Formula  Symmetry  System  Method  Remark  Result  expt.
2H-copper gallium oxide  -  nickel substituting for copper, 1 in 8  PBE0  -  calculated widest band gap in the vicinity of the Fermi level 2.406 eV; calculated electronic gap between occupied and empty levels 2.406 eV; net spin magnetization integrated over the cell 1 Bohr magnetons; largest atomic spin magnetic moment 0.812 Bohr magnetons  undoped CuGaO2 (phase not stated): optical gap = 3.6 eV (direct absorption edge, at F and L points)
anti-CdI2-type tantalum hemicarbide(10-10) surface  -  13.4 Å film  GGA-PBE  -  work function Φ 3.7 eV  -
SnGe2ZnO4  #25  -  rev-vdW-DF2  -  calculated energy band gap 1.3 eV  -
Al3GaIn2P6  #8  neutral phosphorus-site vacancy (site 4 of 4), 36-atom cell, from the pure elements  GGA-PBEsol  doubtful: it includes the strain energy of another functional's geometry  formation energy 3.0 eV  -
SnPtS2Se2  Pm  sheet, 1 layer  HSE  -  calculated lowest direct band-gap energy E_dir 2.117 eV  -
ordered In0.4Ga0.6As(11-20) surface  #160  6.2 Å film  r²SCAN+D3(BJ)  -  ionisation energy 5.2 eV  -
ordered LiCl0.8Br0.2  #71  neutral lithium-site vacancy (site 3 of 3), 30-atom cell, from the pure elements  GGA-PBEsol  -  formation energy 4.4 eV  -
CrMoB2  #109  -  SevenNet-0 (machine-learned potential)  -  volume 9 Å³/atom  -
SnCu3  #194  -  LDA  -  electronic density of states near the Fermi level (within about 0.4 eV) 0.254 states/eV per atom  -
ordered SnTe1.5Se0.5  -  2D form  GGA-PBE  doubtful: it includes the strain energy of another functional's geometry  formation energy from the elements -0.1 eV per atom  -
rock-salt NbC  Fm-3m  -  GGA-PBEsol  -  volume 11 Å³/atom  volume = 11.16 Å³/atom (diffraction)
ordered WSe0.5Te1.5  -  2D form  GGA-PBEsol  -  a-axis length 3.391 angstrom; unit-cell parameter b 6.095 angstrom; average nearest-neighbor distance 2.674 angstrom; thickness between the outermost atoms 4.166 angstrom; average distance between W and its 8 nearest neighbours 2.733 angstrom  -
W3CrTa4N8  #156  -  PET-OMat-S (machine-learned potential)  -  maximum phonon frequency at Γ (simulation cell) 595.0 1/cm; ΔE_mix vs. P-6m2 TaWN2 and P-6m2 TaCrN2 -14.53 meV/atom  -
WSTe  #160  2D form, 3 layers  PBE+D3(BJ)  -  cleavage energy 0.9 J m⁻²  -
PtCoSi2(010) surface  #26  17.7 Å film  PW91  -  electronic density of states near the Fermi level (within about 0.2 eV) 0.294 states/eV per atom  -
zirconium disilicide  -  (001)-oriented slab, about 9 Å thick  HSE  doubtful: this k-mesh is coarse for a metal  work function Φ 4.3 eV  -
aluminum nitride(10-10) surface  -  13.5 Å film  PBEsol+D3(BJ)  -  calculated energy band gap 2.7 eV  bulk AlN (wurtzite, P63mc): band gap = 6.23 eV
SnGeO4  I41/a  (001) surface, 5.4 Å film  r²SCAN  -  electron affinity 6.1 eV  -
Nb5C2N3  P-6m2  Ti substituting for Nb (next to 3 C and 3 N), 5% Ti  r²SCAN  -  electronic density of states near the Fermi level (within about 0.4 eV) 0.436 states/eV per atom  -
PbSb2O6-type calcium metaantimonate  -  -  GGA-PBEsol  -  calculated energy band gap 2.8 eV  band gap = 5.0 eV (powder, optical)
PbHfS3  Pnma  (010) surface, 5.7 Å film  HSE  -  calculated energy band gap 2.6 eV  -
LaYO3  P21/m  (010) surface, 3.7 Å film  HSE06@PBE  -  calculated lowest direct band-gap energy E_dir 4.838 eV  -
Ca2SbCl  #156  -  PET-OMAD-S (machine-learned potential)  -  incompressibility 30 GPa  -
Pb3C2Ge  #156  neutral germanium-site vacancy, 24-atom cell  PBE+D3(BJ)  -  electronic density of states near the Fermi level (within about 0.4 eV) 0.284 states/eV per atom  -